{"compound": "C15 NbCo2", "space_group": "Fd-3m, No. 227", "experiment": "band gap = 0 eV (MgCu2 type, a metal, no gap)", "method": "RPBE", "computed bandgap [eV]": 0.00}
{"compound": "VBGe2", "space_group": "R3m, No. 160", "method": "PBE", "remark": "doubtful: it includes the strain energy of another functional's geometry", "formation energy per atom [eV per atom]": 0.22}
{"compound": "ordered In0.5Ga0.5S", "space_group": "R3m, No. 160", "system": "with the lattice vectors of InGaSe2", "method": "PBE+D3(BJ)", "min. optical phonon freq. at Γ (imag. as negative) [cm-1]": 52.11}
{"compound": "cubic K2SiF6", "space_group": "Fm-3m", "experiment": "volume = 14.99 Å³/atom (diffraction)", "method": "r2SCAN", "volume [Å^3/atom]": 14.4}
{"compound": "rock-salt NbC", "system": "at p = 4.5 GPa", "method": "RPBE", "near-Fermi-level density of states (DOS, window half-width ≈ 0.2 eV) [states/eV per atom]": 0.370, "mean magnitude of the group velocity on the Fermi surface [10⁵ m/s]": 8.042}
{"compound": "NbW3Se5Te3", "space_group": "Cm", "system": "+3% biaxial strain in the (100) plane", "method": "PBE+D3(BJ)", "longest Te–neighbour distance in the first coordination sphere [angstrom]": 2.738, "lattice strain perpendicular to the (100) planes [%]": -1.466}
{"compound": "PtNi3Cu2Al4", "space_group": "P3m1, No. 156", "system": "biaxial ε∥ = +1%, (10-10) plane", "method": "PW91", "volume [Å^3/atom]": 14.3}
{"compound": "GeSi2N4", "space_group": "Cc, No. 9", "system": "ε_[100] = +0.8%, uniaxial", "method": "PBE", "volume [Å^3/atom]": 10.4}
{"compound": "ordered Hf0.25Ti0.75O2", "space_group": "C2/m, No. 12", "system": "biaxial ε∥ = +2%, (100) plane", "method": "PBEsol", "average electron effective mass [m_0]": 0.91}
{"compound": "Ge3SiO8", "space_group": "R-3", "system": "+2.4% biaxial strain in the (0001) plane", "method": "HSE06", "computed bandgap [eV]": 2.85}
{"compound": "hcp Cd", "system": "biaxial ε∥ = -4.5%, (0001) plane", "experiment": "unstrained Cd (P63/mmc): volume = 21.59 Å³/atom (diffraction)", "method": "PET-OMAD-S (machine-learned potential)", "volume [Å^3/atom]": 20.4}
{"compound": "rock-salt SnSb", "space_group": "Fm-3m", "system": "+2% uniaxial strain along [111]", "experiment": "unstrained SnSb (Fm-3m): volume = 28.79 Å³/atom (diffraction)", "method": "LDA", "volume [Å^3/atom]": 27.7}
{"compound": "GaB3P4", "space_group": "P-43m, No. 215", "method": "GFN1-xTB (tight binding)", "G_VRH [GPa]": 78.86, "VRH Young's modulus [GPa]": 195.1, "C11 [GPa]": 209.8, "C12 [GPa]": 80.55, "C44 [GPa]": 90.09}
{"compound": "Pb2ZrTiO6", "space_group": "Pmm2", "system": "+1% biaxial strain in the (001) plane", "method": "SCAN", "remark": "doubtful", "harmonic mean of the directional hole effective masses [m_0]": 0.560}
{"compound": "Ba2F3Cl", "space_group": "R3m", "method": "PBEsol", "C33 [GPa]": 54.27, "C44 [GPa]": 7.84, "Hill-averaged Poisson ratio": 0.338, "polycrystalline longitudinal elastic wave velocity vl [km/s]": 3.580, "transverse wave speed cT in a polycrystalline solid [km/s]": 1.773, "θD from elastic constants [K]": 206.9}
{"compound": "SiO2", "space_group": "P213, No. 198", "system": "ε_[110] = -2.4%, uniaxial", "method": "PBEsol", "remark": "doubtful", "harmonic mean of the directional hole effective masses [m_0]": 2.463}
{"compound": "ScAlIn2O6", "space_group": "R3, No. 146", "system": "biaxial ε∥ = -1.2%, (10-10) plane", "method": "PBEsol", "remark": "doubtful", "harmonic mean of the directional hole effective masses [m_0]": 2.734}
{"compound": "CePdGa6", "space_group": "P4/mmm, No. 123", "system": "biaxial ε∥ = -3%, (100) plane", "method": "SevenNet-0 (machine-learned potential)", "E_strained − E_unstrained [meV per atom]": 9.219, "avg. in-plane stress (+ = tension) [GPa]": -2.818}
{"compound": "ordered Ta0.5Nb0.5As", "space_group": "Pm, No. 6", "method": "PET-OMAD-S (machine-learned potential)", "volume [Å^3/atom]": 19.6}
{"compound": "Sn3Si5", "space_group": "P-43m", "method": "PBE", "remark": "without LO-TO splitting", "ω_max(Γ) [cm-1]": 413}
{"compound": "EuBi3", "space_group": "P4/mmm, No. 123", "method": "PBEsol", "net magnetic moment μ [Bohr magnetons per atom]": 0.00}
{"compound": "Pb3HgSe4", "space_group": "R3m, No. 160", "method": "PBEsol", "average electron effective mass [m_0]": 0.13}
{"compound": "GaVO4", "space_group": "Cmmm", "system": "at 10 GPa", "method": "PBE", "average electron effective mass [m_0]": 0.74}
{"compound": "Sc2GaN3", "space_group": "Immm, No. 71", "system": "with the lattice vectors of Sc2InN3", "method": "LDA", "computed minimum vertical band gap [eV]": 1.401}
{"compound": "Ta2O5", "space_group": "Pmmn, No. 59", "experiment": "Ta2O5 (phase not stated): formation enthalpy = -489 kcal/mol (298 K)", "method": "PBE", "formation energy per atom [eV per atom]": -2.85}
{"compound": "wurtzite ZnSe", "experiment": "volume = 22.39 Å³/atom (diffraction)", "method": "optB88-vdW", "volume [Å^3/atom]": 24.1}
{"compound": "Zn2TiGeO6", "space_group": "R3, No. 146", "method": "MACE-MPA-0 (machine-learned potential)", "K0 [GPa]": 161}
{"compound": "PtCu", "space_group": "P4/mmm, No. 123", "system": "at p = 6 GPa", "method": "PBE", "min. optical phonon freq. at Γ (imag. as negative) [cm-1]": 155.1}
{"compound": "face-centered cubic Ir", "experiment": "C44 = 256 GPa (fcc, 298 K), Poisson's ratio = 0.26, longitudinal speed of sound = 5.38 km/s (298 K), transverse speed of sound = 3050 m/s (fcc), Debye temperature = 425 K (A1)", "method": "PBE", "C44 [GPa]": 257.9, "Hill-averaged Poisson ratio": 0.237, "polycrystalline longitudinal elastic wave velocity vl [km/s]": 5.424, "transverse wave speed cT in a polycrystalline solid [km/s]": 3.185, "θD from elastic constants [K]": 430.7}
{"compound": "CuAlTe2", "space_group": "P3m1, No. 156", "system": "biaxial ε∥ = +0.5%, (0001) plane", "experiment": "unstrained CuAlTe2 (I-42d): band gap = 2.06 eV (approximate)", "method": "B3PW91", "computed bandgap [eV]": 0.00}
{"compound": "Zn8S5Se3", "space_group": "P3m1", "method": "PBE+D3(BJ)", "harmonic mean of the directional hole effective masses [m_0]": 0.408}
{"compound": "Cu3Se2", "space_group": "P-421m", "system": "+0.75% biaxial strain in the (001) plane", "method": "PBEsol", "lattice strain perpendicular to the (001) planes [%]": -0.933}